Formula & Space group & System & observed & Method & V/N [Å³/atom] \\
\hline
rhombohedral Mo3 Nb2 Ta4 W3 & R-3m & 1/1 SL & - & PET-OMAD-S (machine-learned potential) & 17.1 \\
tetragonal Mn1 Ni1 S1 Se1 & P-4m2 & 4/4 SL & - & rev-vdW-DF2 & 17.2 \\
tetragonal ordered ZnSe0.5S0.5 & P-4m2 & 1/1 SL & - & PBEsol & 20.7 \\
monoclinic Bi2 Cs3 Rb1 Sb2 Sn4 & Pm & 2/2 SL & - & PBEsol & 40.7 \\
tetragonal Ge1 Pt1 Sn2 Sr1 & I4mm & - & - & r2SCAN & 24.2 \\
triclinic Ag1 Ca1 Mg1 Sr1 & P-1 & 2/2 SL & - & r²SCAN+D3(BJ) & 31.9 \\
IrGe & Pnma & - & volume 15.37 Å³/atom (diffraction) & PBEsol & 15.4 \\
tetragonal Ba1 Cu1 Li1 O2 & P-4m2 & 2/2 SL & - & r2SCAN & 16.2 \\
orthorhombic ordered ZrTe0.5Se0.5 & Pmc21 & - & - & HSE06 & 22.4 \\
tetragonal La1 Pt4 & I4/mmm & - & - & HSE03 & 19.1 \\
tetragonal Co1 Mo1 Ta1 & P-4m2 & 2/2 SL & - & PBEsol & 14.5 \\
tetragonal Rh1 Ti2 & I4/mmm & - & - & PBEsol & 14.8 \\
InCrFBrCl & Pmmm & 3 + 3 superlattice & - & CHGNet 0.3.0 (machine-learned potential) & 24.4 \\
orthorhombic Ir1 O3 Sr1 & Cmcm & - & - & HSEsol & 11.9 \\
tetragonal Ir2 Rh2 Ta1 Ti1 Zn2 & P-4m2 & 2/2 SL & - & PBEsol & 14.1 \\
orthorhombic P4 Sc2 Ti3 Zr3 & Pmn21 & 2/2 SL & - & PBEsol & 16.5 \\
LuVCo4 & F-43m & - & - & MACE-MPA-0 (machine-learned potential) & 13.5 \\
CsZnP & P63/mmc & - & - & SCAN+rVV10 & 27.7 \\
SrMg2P2 & I4/mmm & - & - & HSE06 & 22.5 \\
tetragonal Cu1 S2 Sc1 & I-42d & - & Cu1 S2 Sc1 (P3m1): volume 18.40 Å³/atom (diffraction) & HSE06 & 21.3 \\
trigonal Pd1 Pt1 Te2 & P-3m1 & 1/1 SL & - & SCAN & 21.2 \\
scheelite-type calcium molybdate & I41/a & - & volume 12.98 Å³/atom (diffraction) & PBEsol & 12.7 \\
tetragonal Cu1 P2 U1 & P4/nmm & - & - & r2SCAN & 17.1 \\
cubic Ge1 Ru1 & Pm-3m & - & - & r2SCAN & 13.6 \\